Computed values

AlPO2S2 (space group P1)
functional: GGA-PBEsol
ΔHf: -1.56 eV/atom

AuGaSe2O8 (space group C2/m)
functional: HSE06
atomic volume: 16.0 Å^3/atom

ordered Ga0.5Al0.5As0.75Sb0.25 (space group Cmm2), +1% axial strain in the [010] direction
functional: GFN1-xTB (tight binding)
remark: without LO-TO splitting
maximum zone-center phonon frequency (no LO-TO splitting): 333 cm⁻¹

TiSi2-type TiGe2, under biaxial strain of -1% in the (001) plane
functional: r²SCAN+SOC
atomic volume: 15.6 Å^3/atom
experimental value: unstrained TiGe2 (Fddd): volume = 15.97 Å³/atom (diffraction)

AlPTe3Se (space group P1)
functional: HSE06
lattice parameter a: 6.197 Å
cell parameter along the b axis: 6.344 Å
cell length c: 6.583 Å
crystallographic density Dx: 4.422 g cm⁻³
⟨dNN⟩: 2.379 Å
mean bond length at the Al site for 4-fold coordination: 2.581 Å

NaZrRhSn (space group F-43m)
functional: HISS
atomic volume: 17.7 Å^3/atom

Nb2W3Co4 (space group P-3m1)
functional: GGA-PBEsol
remark: doubtful: this method may have relaxed the cell to another structure than the given one
ΔHf: 0.14 eV/atom

Pd4S (space group P-42_1c), +2% axial strain in the [110] direction
functional: HSE06
remark: without LO-TO splitting
maximum zone-center phonon frequency (no LO-TO splitting): 357 cm⁻¹

Sc2InAl3N6 (space group P-3m1)
functional: r²SCAN
calculated Eg: 1.62 eV

Fe2Pd4CuPt (space group Cmmm), at 8 GPa
functional: MACE-MPA-0 (machine-learned potential)
atomic volume: 13.9 Å^3/atom

Ti3N2O3 (space group Cmcm)
functional: r²SCAN
remark: without LO-TO splitting
maximum zone-center phonon frequency (no LO-TO splitting): 742 cm⁻¹

ordered Cd0.5Hg0.5Se (space group Cm), under biaxial strain of -1.5% in the (001) plane
functional: GGA-PBEsol
energy relative to the unstrained structure: 2.329 meV per atom
average of the two in-plane principal stresses (tension taken as positive): -0.888 GPa

Ge4SSe2Te (space group R3m)
functional: GGA-PBEsol
remark: doubtful: it relaxed to a cell whose proportions differ from the given one's by over 8%
atomic volume: 22.2 Å^3/atom

Mg3BN3 (space group P4/mmm)
functional: rVV10
atomic volume: 10.9 Å^3/atom
experimental value: Mg3BN3 (P63/mmc): volume = 12.46 Å³/atom (diffraction)

H2Pb2SOI2 (space group Cm)
functional: r²SCAN
effective mass of electrons: 0.37 m₀

NbGeAs (space group I4mm)
functional: HSE06
ΔHf: -0.44 eV/atom

BiInSb2Te6 (space group Cm)
functional: rVV10
VRH shear modulus G: 14.78 GPa
polycrystalline Young's modulus (Hill): 38.68 GPa
polycrystalline Poisson's ratio ν (Hill average): 0.309

CsAlS2 (space group C2/c), +2.4% axial strain in the [010] direction
functional: r²SCAN
static relative permittivity: 7.2

Mg3Zn3S2Te4 (space group P3m1)
functional: MACE-MPA-0 (machine-learned potential)
elastic stiffness constant C44: 13.71 GPa
polycrystalline Poisson's ratio ν (Hill average): 0.331
longitudinal wave velocity of the polycrystalline aggregate: 3.957 km s⁻¹
transverse elastic wave velocity in the polycrystal: 1.990 km s⁻¹
Debye temperature from elastic constants: 217.0 K

Tl2SiSe3 (space group P-1), under biaxial strain of -1.6% in the (001) plane
functional: HSE06
calculated Eg (direct): 2.488 eV
energy relative to the unstrained structure: 1.103 meV per atom
average of the two in-plane principal stresses (tension taken as positive): -0.343 GPa

SiF3 (space group Fm-3m)
functional: HSE06
calculated Eg: 5.62 eV

LiGaSe2 (space group P3m1)
functional: r²SCAN
calculated Eg: 0.38 eV
experimental value: LiGaSe2 (Pna21): band gap = 3.66 eV (at 80 K, from the optical absorption edge, on a single crystal)

Ag2InO4 (space group I4_1/a)
functional: GGA-PBEsol
elastic stiffness constant C33: 206.1 GPa
elastic stiffness constant C44: 23.26 GPa
polycrystalline Poisson's ratio ν (Hill average): 0.395
longitudinal wave velocity of the polycrystalline aggregate: 4.887 km s⁻¹
transverse elastic wave velocity in the polycrystal: 2.034 km s⁻¹
Debye temperature from elastic constants: 300.2 K

CdTe, under an applied pressure of 4 GPa
functional: GGA-PBEsol
polycrystalline Poisson's ratio ν (Hill average): 0.405
longitudinal wave velocity of the polycrystalline aggregate: 3.477 km s⁻¹
transverse elastic wave velocity in the polycrystal: 1.389 km s⁻¹
Debye temperature from elastic constants: 148.2 K
experimental value: CdTe (F-43m) at ambient pressure: Debye temperature = 158 K (from elastic constants, from measured elastic constants); CdTe (zincblende, F-43m) at ambient pressure: Poisson's ratio = 0.41, longitudinal speed of sound = 3.4 km/s (300 K), transverse speed of sound = 1.7 km/s (300 K)